Calculated properties

| compound | space group | system | lab value | functional | remark | result |
|---|---|---|---|---|---|---|
| Cu3Au-type PdCu3 | - | - | volume 12.56 Å³/atom (diffraction) | r2SCAN0 | - | V/N 12 Å^3/atom |
| NaCl-type BaSe | - | on the r2SCAN+rVV10 structure | smallest direct gap 3.66 eV (NaCl structure, 2 K, at X) | DFT-HSE06 | - | theoretical smallest valence-to-conduction band separation at the same k-point 3.04 eV |
| L12 Zr3Al | - | - | a = 4.372 Å (Cu3Au type) | r2SCAN+rVV10 | - | cell length a 4.364 angstrom |
| alpha-AgGaO2 | R-3m | - | a = 2.989, c = 18.523 Å (3-layer polytype, powder XRD) | AM05 | - | cell length a 2.992 angstrom; c 18.540 angstrom |
| bixbyite In2O3 | - | - | volume 12.94 Å³/atom (diffraction) | PBEsol, at 300 K with vibrations, on the crystal relaxed again in that | - | V/N 13 Å^3/atom |
| 1T-TiTe2 | P-3m1, no. 164 | - | a = 3.77, c = 6.49 Å (hexagonal) | DFT-r2SCAN | - | cell length a 3.819 angstrom; c 7.022 angstrom |
| sulvanite Cu3VS4 | P-43m | - | - | BLYP | - | enthalpy of formation -0.7 eV/atom |
| vacancy-ordered double perovskite Cs2TeI6 | - | on the r2SCAN+rVV10 structure | optical gap 1.59 eV (approximate, UV-visible diffuse reflectance) | HISS | - | theoretical band-gap energy 1.9 eV |
| orthorhombic CrB | - | - | volume 8.55 Å³/atom (diffraction) | LAK | - | V/N 9 Å^3/atom |
| Co4Nb2O9 | P-3c1 | - | volume 10.93 Å³/atom (297 K, diffraction) | r2SCAN+U | - | V/N 11 Å^3/atom |
| chalcopyrite ZnGeP2 | I-42d, no. 122 | - | - | rVV10 | - | shear modulus of a randomly oriented polycrystal 47.6 GPa; E (polycrystalline average) 117 GPa; Poisson's ratio of a randomly oriented polycrystal 0.231; second-order elastic constant C11 117 GPa; second-order elastic constant C12 49.9 GPa; second-order elastic constant C13 51.2 GPa |
| hexagonal PrNi5 | P6/mmm, no. 191 | - | - | B3LYP | 4f moments left out | spin moment per Ni atom 0.77 μB |
| cubic HoPt3 | Pm-3m, no. 221 | - | a = 4.058 Å (ordered Cu3Au type) | DFT-r2SCAN | - | cell length a 4.076 angstrom |
| Bi2Mo2O9 | P21/c | - | - | revPBE | - | cell length a 12.307 angstrom; length of lattice vector b 11.142 angstrom; c 17.489 angstrom; unit cell parameter beta 134.79 deg |
| Cs3Cu2I5 | Pnma | - | a = 10.147, b = 11.675, c = 14.386 Å (diffraction, on the paper's own axes) | HSE06+D3 | - | cell length a 9.942 angstrom; length of lattice vector b 11.411 angstrom; c 14.043 angstrom |
| trigonal CaMg2Bi2 | P-3m1, no. 164 | - | a = 4.73, c = 7.68 Å (Al2CaSi2 type, X-ray diffraction) | r2SCAN+D3 | - | cell length a 4.720 angstrom; c 7.628 angstrom |
| GaP | - | - | bulk modulus 89.3 GPa | vdW-DF2 | - | incompressibility 61 GPa |
| α-PbAlO(BO3) | - | - | - | PBEsol, Reuss's bound, as under hydrostatic pressure | - | incompressibility 67 GPa |
| monoclinic SrCrO4 | - | on the r2SCAN structure | - | an optimally tuned hybrid with spin-orbit coupling | - | theoretical smallest valence-to-conduction band separation at the same k-point 5.12 eV |
| spinel Co3O4 | - | - | - | DFT-PBEsol | - | second-order elastic constant C33 333 GPa; second-order elastic constant C44 87.4 GPa; second-order elastic constant C66 87.4 GPa |
| double perovskite Ca3WO6 | - | - | volume 12.91 Å³/atom (diffraction) | r2SCAN+D3 | - | V/N 13 Å^3/atom |
| AlN | - | - | band gap 6.2 eV (2H, direct) | optB88-vdW | - | theoretical smallest valence-to-conduction band separation at the same k-point 4.26 eV |
| RhAs3 | Im-3 | - | - | revPBE | - | second-order elastic constant C33 212 GPa; second-order elastic constant C44 67.9 GPa; second-order elastic constant C66 67.9 GPa |
| orthorhombic BaV2O5(SeO3) | Pnma, no. 62 | on the r2SCAN structure | band gap 2.13 eV (powder, UV-vis diffuse reflectance) | r2SCANh | - | theoretical smallest valence-to-conduction band separation at the same k-point 3.01 eV |